Calculated properties

Al₅Cu₃Co [P2/m] / PBEsol / shortest Al–neighbor distance in the first coordination shell 2.331 Å / first-shell Al bond distance (max.) 2.938 Å
Tl₃Lu [Pm3̄m], on the lattice of LaTl3 / PBE / mean carrier speed at the Fermi energy 6.221 10⁵ m/s / Drude plasma energy ħω_p averaged over directions 6.526 eV / directionally averaged resistivity–mean free path product 10.12 10⁻¹⁶ Ω m²
ruthenium tetroxide (RuO₄) [C2/c], at 4 GPa / r²SCAN+D3(BJ) / electron band mass 2.88 m_0
tantalum pentoxide (Ta₂O₅) [Cmmm] / PBEsol (remark: doubtful) / static dielectric constant ε0 114.3 [lab value: Ta2O5 (phase not stated): static permittivity 25 (298 K, approximate)]
ordered In₀.₂Ga₀.₈ [P4/nbm] / PBEsol / electronic density of states near the Fermi level (within about 0.2 eV) 0.380 states/eV per atom
CuAgYBaO₅ [P4mm], -0.5% biaxial strain in the (001) plane / PET-OMat-S (machine-learned potential) / atomic volume 14.0 Å³/atom
HfZrO4 [P-4m2], -0.8% uniaxial strain along [110] / LDA / atomic volume 10.6 Å³/atom
MnRb₆O₄ [P6₃mc] / PET-OMat-S (machine-learned potential) (remark: not the ground state) / isotropic shear modulus μ (Hill approximation) 11.25 GPa / Young's modulus (Voigt–Reuss–Hill average) 29.27 GPa / second-order elastic constant C11 37.65 GPa / second-order elastic constant C12 15.59 GPa / second-order elastic constant C13 15.64 GPa / second-order elastic constant C33 54.69 GPa
ordered ZnS₀.₅Se₀.₅ [P3m1], at 3 GPa / PBE / atomic volume 20.9 Å³/atom
RbAu4In2 [I4/mcm], +0.8% uniaxial strain along [001] / PBEsol / electronic density of states near the Fermi level (within about 0.4 eV) 0.361 states/eV per atom / strain energy 0.508 meV/atom / σ (uniaxial, tension positive) 0.648 GPa
CuAgTi₂ [P4mm] / PBE / atomic volume 15.8 Å³/atom
AlYN₂ [R3̄m] / PBE / electron band mass 0.32 m_0
IGZO (InGaZnO₄) [R3m], -2.4% biaxial strain in the (0001) plane / PBEsol / strain energy 12.72 meV/atom / direction-averaged in-plane stress σip (positive for tension) -7.371 GPa
Ag₅PBr₂ [R3̄m] / PBE / electronic density of states near the Fermi level (within about 0.2 eV) 0.135 states/eV per atom
CuAu-I ordered Ga₀.₅In₀.₅As, +0.5% biaxial strain in the (001) plane / PBEsol / strain energy 0.346 meV/atom / direction-averaged in-plane stress σip (positive for tension) 0.444 GPa
In₅CuS₄Se₄ [Cmm2], -4.5% uniaxial strain along [010] / r²SCAN / atomic volume 25.9 Å³/atom
Zr₃Cl₄F₂, sheet, +0.75% uniaxial strain in its plane, at right angles to a shortest lattice vector / PBEsol / CBM depth below vacuum 2.92 eV
TiZrS₂Se₂ [Pm], +2.4% biaxial strain in the (100) plane / PBE+D3(BJ) / strain energy 9.277 meV/atom / direction-averaged in-plane stress σip (positive for tension) 3.183 GPa
ordered In₀.₅Al₀.₅Sb [I4̄2d], +3% biaxial strain in the (001) plane / PBE+D4 / atomic volume 32.9 Å³/atom
SnRbCsCl₆ [F4̄3m] / PBE / minimum optical phonon frequency ω_min at the Γ point (imaginary modes negative) 25.92 1/cm / direction-averaged optical dielectric constant 2.746 / static refractive index n(0) averaged over directions 1.657 / ne − no 0.000
fluorite-type CuAl₂ [Fm3̄m], +0.5% biaxial strain in the (111) plane / PBE / electronic density of states near the Fermi level (within about 0.2 eV) 0.288 states/eV per atom / mean carrier speed at the Fermi energy 11.29 10⁵ m/s / strain energy 0.482 meV/atom / direction-averaged in-plane stress σip (positive for tension) 0.983 GPa
CaCuCrF6 [P-31c] / PBE+U / length of lattice vector a 5.453 Å / c-axis lattice parameter 9.700 Å
PbB₂GeO₆ [R3̄] / PBE / length of lattice vector a 4.846 Å / c-axis lattice parameter 16.86 Å / mass density 5.775 g/cc / mean distance to the closest neighbouring atom 1.561 Å / shortest B–neighbor distance in the first coordination shell 1.386 Å / first-shell B bond distance (max.) 1.386 Å
1T-HfSe2 [P-3m1], +1.5% shear strain between [11-20] and [0001] / GW (G0W0 from PBE) / calculated direct gap Eg,dir 2.095 eV [lab value: unstrained HfSe2 (1T, P-3m1): smallest direct gap 2.02 eV (reflectivity)]